First-principles data

Experiment gives Na2O2 (P-62m) a volume of 12.48 Å³/atom (diffraction). When sodium peroxide (Na2O2) (#205) is calculated with r2SCAN, the volume is 13.4 Å³ per atom.
When MnInCrI6 (P-31c) is calculated with r2SCAN+U+rVV10, the calculated band gap Eg is 0.00 eV.
When MnFeF6 (#13) is calculated with r2SCAN+U, the current spin polarization P (maximized over direction) is 0.0 %, the maximum altermagnetic spin splitting is 0.00 eV, the average altermagnetic spin splitting is 0.000 eV and the energy of the lowest non-altermagnetic order relative to the lowest altermagnetic order is -13.8 meV per magnetic atom.
When LuB2C2 (P4/mbm) is calculated with r2SCAN, the volumetric mass density is 7.57 g/cm3, the energy above the convex hull of competing phases is 19 meV atom⁻¹, the crystal binding energy relative to isolated atoms is 6.87 eV per atom and the total density of states (TDOS) at EF is 0.15 per eV per atom.
We ran r2SCAN on ThMn2P2 (#139) and found that its volume is 17.1 Å³ per atom.
When Sr3AsF3 (#221) is calculated with HSE06, the calculated minimum direct energy gap is 2.52 eV.
When TmB2C2 (#127) is calculated with PBE (remark: 4f moments left out), the net magnetic moment μ is 0.00 μB per atom.
We ran r2SCAN on BeThF6 (#225) and found that its net magnetic moment μ is 0.00 μB per atom.
We ran HSE06 on PdPtS2 (#47) and found that its calculated minimum direct energy gap is 1.27 eV and its volumetric mass density is 8.10 g/cm3.
When CsBa2Tl (Fm-3m) is calculated with r2SCAN, the volume is 44.0 Å³ per atom.
We ran r2SCAN+rVV10 on Cs2TlFeCl6 (Fm-3m) and found that its volumetric mass density is 4.01 g/cm3 and its crystal binding energy relative to isolated atoms is 3.38 eV per atom.
We ran r2SCAN on BiMn4O3(SeO3)3 (P1) and found that its largest atom-resolved magnetic moment is 4.05 Bohr magnetons, its spontaneous magnetization is 0.43 T and its energy change from FM to the most stable non-FM ordering is -17 meV per magnetic atom.
We ran r2SCAN+U on Li2Co2(PO4)(P2O7) (#8) and found that its net magnetic moment μ is 0.00 μB per atom.
When La5Pt3 (#140) is calculated with PBE, the formation energy per atom is -0.85 eV per atom.
We ran r2SCAN+U on UNpCl8 (#82) and found that its volume is 25.9 Å³ per atom.
We ran r2SCAN+U on LiMnF4 (#2) and found that its volumetric mass density is 2.34 g/cm3 and its energy above the convex hull of competing phases is 60 meV atom⁻¹.